Simulation summary

According to LDA, Hf2ZrTiSi4 (space group Pm) has a calculated band gap of 0.00 eV. At the HSE06 level, boron arsenide (BAs) (space group No. 136) (cell parameters taken from BP) shows a calculated band gap of 0.74 eV. When unstrained BAs (zincblende, F-43m) is measured, the band gap is 1.82 eV. According to HSE06, BaCuBiS3 (space group P21/m) has a calculated band gap of 1.90 eV. At the B3LYP level, AuIn3Sb2Te2 (space group No. 115) shows a calculated band gap of 0.48 eV. According to GW (G0W0@HSE06), ZrMoWO8 (space group No. 8) (uniaxially strained by -1.5% along [010]) has a calculated band gap of 5.03 eV. According to HSE12s, Sc2NiGaO6 (space group R3) has a calculated band gap of 0.00 eV. At the HSE06 level, ZnAl2GeO6 (space group R3) shows a calculated band gap of 5.58 eV. According to HSE06, CaSnAs2O8 (space group No. 12) has a calculated band gap of 4.22 eV. According to HISS, Cr4AgHgSe8 (space group No. 216) (uudd state) has a calculated band gap of 0.00 eV. At the PBEsol level, Ru2Ir3Co (space group No. 38) (+2% strain along the [100] axis, no transverse cell relaxation) shows a calculated band gap of 0.00 eV. At the PBEsol+U level, Mg3Zn3Se2Te4 (space group P3m1) shows a calculated band gap of 1.44 eV. According to r2SCAN, Ba2InSbP (space group P21/m) has a calculated band gap of 0.00 eV. At the RS-DDH level, sulphur (S) (space group No. 154) (+1.5% strain along the [0001] axis, no transverse cell relaxation) shows a calculated band gap of 3.59 eV. Experimentally, unstrained S (Fddd) has a band gap of 2.5 eV. At the LDA (VWN) level, CdSbP (space group R3m) shows a calculated band gap of 0.00 eV. At the rev-vdW-DF2 level, CuZnInO3 (space group No. 156) shows a calculated band gap of 0.00 eV. According to HSE06, KSnH (space group No. 11) has a calculated band gap of 0.88 eV. According to HSE06, CsKMg2BiSb (space group Aem2) (on the lattice of RbKMg2BiSb) has a calculated band gap of 1.43 eV. According to GW (G0W0@PBE), InAlP2 (space group P-4m2) (+1% uniaxial strain along [001]) has a calculated band gap of 2.19 eV. When In0.5Al0.5P (zincblende random alloy, F-43m) is measured, the smallest direct gap is 2.6 eV (film, low-temperature optical absorption). At the vdW-DF-cx level, MgCdSSe (space group No. 160) (cell parameters taken from MgZnSSe) shows a calculated band gap of 1.41 eV. According to HSE06, Pb2BeSTe2 (space group No. 139) (at p = 4.5 GPa) has a calculated band gap of 1.00 eV. At the LDA level, C8H12P4 (space group No. 2) (at p = 3 GPa) shows a calculated band gap of 1.80 eV. At the HSE06 level, TaMo (space group No. 227) shows a calculated band gap of 0.00 eV. According to HISS, Zr2B3 (space group No. 63) (+2% strain along the [001] axis, no transverse cell relaxation) has a calculated band gap of 0.00 eV. According to BEEF-vdW, Ti7In4 (space group No. 166) (uniaxially strained by +1% along [0001]) has a calculated band gap of 0.00 eV. According to BEEF-vdW, Ti3Co2NiSi3 (space group No. 156) (cell parameters taken from Hf3Co2NiSi3) has a calculated band gap of 0.00 eV. According to r2SCAN+D3(BJ)-ATM, C14H4S12 (space group P-1) (+2.4% biaxial strain in the (010) plane) has a calculated band gap of 1.30 eV. According to HISS, LuGeSi (space group No. 63) has a calculated band gap of 0.00 eV. At the TPSSh level, Ca4Bi2O (space group I4/mmm) shows a calculated band gap of 1.40 eV. According to LDA, Nb2WMo4 (space group No. 42) (at p = 6 GPa) has a calculated band gap of 0.00 eV. At the TPSSh level, Li4HF3 (space group No. 221) shows a calculated band gap of 8.34 eV. At the r2SCAN level, PbCdSeTe (space group No. 156) shows a calculated band gap of 0.97 eV. According to HSE06, La3Ga5SnO14 (space group P321) (-1% biaxial strain in the (0001) plane) has a calculated band gap of 5.25 eV. In experiments on unstrained La3Ga5SnO14 (P321), the band gap is 4.6 eV (UV-vis absorption edge).